According to r²SCAN+D3(BJ), V2S5 (space group P21/m) (+1% biaxial strain in the (001) plane, other dimensions held) (remark: without LO-TO splitting) has a top zone-centre optical mode of 560 cm-1.

In experiments on KScS2 (R-3m), the volume is 22.76 Å³/atom (292 K, diffraction). At the PET-OMAD-S+D3(BJ) (machine-learned potential) level, KScS2 (space group P-3m1, No. 164) shows a cell volume per atom of 22 A^3/atom.

According to r2SCAN, HfTiSn4 (space group I422) has a theoretical band gap of 0.0 eV.

According to SOGGA11, 9R-BaRuO3 (under uniaxial strain of +1.6% in the [0001] direction) has an electronic density of states near the Fermi level (within about 0.4 eV) of 0.592 states/eV per atom, a strain energy of 1.858 meV/atom and a stress along the uniaxial loading direction (positive for tension) of 3.100 GPa.

At the r2SCAN level, rock-salt ZrN (-2.4% (111) biaxial strain) (remark: doubtful) shows a strain energy of 19.51 meV/atom.

According to LDA, NbAu (space group Cmme, No. 67) has an electronic density of states near the Fermi level (within about 0.2 eV) of 0.636 states/eV per atom, a mean carrier speed at the Fermi energy of 5.176 10⁵ m/s, an orientationally averaged unscreened plasma frequency of 6.221 eV and a bulk resistivity × MFP, directional mean of 8.715 10⁻¹⁶ Ω m².

At the MACE-MPA-0 (machine-learned potential) level, Ge2HfO4 (space group P4_2/mbc, No. 135) shows a bulk modulus B_0 of 53 GPa.

At the PBEsol level, SrCo2In2 (space group I4/mmm, No. 139) shows an electronic density of states near the Fermi level (within about 0.2 eV) of 0.529 states/eV per atom.

According to optB88-vdW, Be2Zn2TeSe3 (space group Pm) (-2% biaxial strain in the (100) plane) has a strain energy of 7.648 meV/atom and an average of the two in-plane principal stresses (tension taken as positive) of -2.917 GPa.

According to r2SCAN, NiAgCu3 (space group Imm2, No. 44) has a lowest zone-center optical phonon frequency (negative if imaginary) of 103.6 cm-1.

According to r2SCAN, La2YFe2RuSi6 (space group C2/m, No. 12) has a mean nearest-neighbour (NN) distance of iron for a coordination number of 6 of 2.336 Å and a mean nearest-neighbour (NN) distance of ruthenium for a coordination number of 6 of 2.434 Å.

As measured, unstrained Ni0.5Pt0.5 (alloy, Fm-3m) has an ordered moment of 0.28 μB (for Ni, magnetic diffuse neutron scattering). At the r2SCAN level, PtNi (space group R-3m) (-1% biaxial strain in the (11-20) plane) shows an electronic density of states near the Fermi level (within about 0.2 eV) of 0.631 states/eV per atom, a mean carrier speed at the Fermi energy of 5.370 10⁵ m/s, a spin polarization around the Fermi energy of -44.89 %, a max. atomic spin moment m_s of 0.973 μ_B, a strain energy of 3.420 meV/atom and an average of the two in-plane principal stresses (tension taken as positive) of -4.077 GPa.

At the HISS level, Hf2Ti2Ru (space group R-3m, No. 166) shows a bulk modulus B_0 of 157 GPa.

According to mBEEF, Cd4Zn2Al (space group I4/mmm, No. 139) (remark: doubtful: it includes the strain energy of another functional's geometry) has a formation energy per atom of 0.1 eV atom⁻¹.

According to vdW-DF-cx, ZrTa (space group P4/nmm) has a lowest zone-center optical phonon frequency (negative if imaginary) of 102.0 cm-1.

According to r2SCAN, Fe6Co2NiSi3 (space group Imm2, No. 44) has an electronic density of states near the Fermi level (within about 0.4 eV) of 0.374 states/eV per atom, a spin polarization around the Fermi energy of 13.01 %, a highest phonon frequency at q = 0 for the cell used in the calculation of 356.4 cm-1, a max. atomic spin moment m_s of 2.877 μ_B and an enthalpy of mixing ΔH_mix from the F-43m end members Fe2CoSi and Fe2NiSi of -16.13 meV/atom.